{"formula": "rhombohedral VAl₃O₆", "sg": "R3, rhombohedral", "xc": "DFT-r2SCAN", "remark": "doubtful: it includes the strain energy of another functional's geometry", "E_form [eV per atom]": -3.15}
{"formula": "RuMo2Si6", "sg": "P-3m1", "xc": "DFT-r2SCAN", "DOS near EF (about ±0.2 eV) [states/eV per atom]": 0.516}
{"formula": "hexagonal In₂SbI", "sg": "P6₃mc, hexagonal", "case": "+1% biaxial strain in the (0001) plane", "xc": "PBE+D3(BJ)", "E(ε) − E(0) [meV atom⁻¹]": 1.117, "average in-plane stress (σxx + σyy)/2 (tensile > 0) [GPa]": 0.431}
{"formula": "orthorhombic MgZnO₂", "sg": "Pmma, orthorhombic", "case": "+2% biaxial strain in the (100) plane", "xc": "PBE+D3(BJ)", "longest O bond length in the first coordination shell [Å]": 2.121, "out-of-plane strain normal to (100) [%]": -1.730}
{"formula": "tetragonal VNbO₄", "sg": "I4̄m2, tetragonal", "case": "spins alternating (001) planes", "xc": "DFT-PBE", "magnetic moment per atom [μB per atom]": 0.00}
{"formula": "B20 AlPt", "sg": "P2₁3, cubic", "xc": "LAK", "remark": "doubtful", "DOS near EF (about ±0.2 eV) [states/eV per atom]": 0.149}
{"formula": "Gd4CoAl", "sg": "F-43m", "xc": "PBE+U", "E_form [eV per atom]": -0.21}
{"formula": "tetragonal GaAlP₂", "sg": "P4̄m2, tetragonal", "xc": "MACE-MPA-0+D3(BJ) (machine-learned potential)", "bulk modulus K [GPa]": 93}
{"formula": "h-BN", "sg": "P63/mmc", "case": "+1% biaxial strain in the (0001) plane", "xc": "rSCAN", "computed smallest valence-to-conduction band gap at the same k-point [eV]": 4.057, "measured": "BN (hexagonal layered, P63/mmc): smallest direct gap 6.36 eV (film, 300 K, photocurrent excitation spectroscopy)"}
{"formula": "tetragonal La₃FeAl₂O₉", "sg": "P4/mmm, tetragonal", "case": "-1.2% biaxial strain in the (001) plane", "xc": "PET-OMat-S (machine-learned potential)", "volume [Å^3/atom]": 11.0}
{"formula": "hexagonal Nb₄ZrC₂N₃", "sg": "P6̄m2, hexagonal", "xc": "DFT-PBEsol", "crystallographic density Dx [g cm⁻³]": 7.841, "mean NN distance [Å]": 2.212, "unit-cell edge length a [Å]": 3.002, "unit cell dimension c [Å]": 14.35, "mean Zr-site bond distance (CN = 6) [Å]": 2.348}
{"formula": "TiMoS3", "sg": "P21/m", "case": "-2.25% biaxial strain in the (001) plane", "xc": "rSCAN", "DOS near EF (about ±0.2 eV) [states/eV per atom]": 0.332}
{"formula": "monoclinic Hf₂ZrWC₄", "sg": "C2/m, monoclinic", "xc": "DFT-PBEsol", "volume [Å^3/atom]": 11.7}
{"formula": "hexagonal TaSiC₂", "sg": "P6₃mc, hexagonal", "xc": "DFT-PBE", "DOS near EF (about ±0.2 eV) [states/eV per atom]": 0.336}
{"formula": "rhombohedral Ga₂NP", "sg": "R3m, rhombohedral", "case": "on the lattice of Al2NP", "xc": "DFT-r2SCAN", "DOS near EF (about ±0.2 eV) [states/eV per atom]": 0.054}
{"formula": "orthorhombic Hf₄Ga₃Al", "sg": "Pmmm, orthorhombic", "xc": "MACE-MPA-0 (machine-learned potential)", "E_form [eV per atom]": -0.39}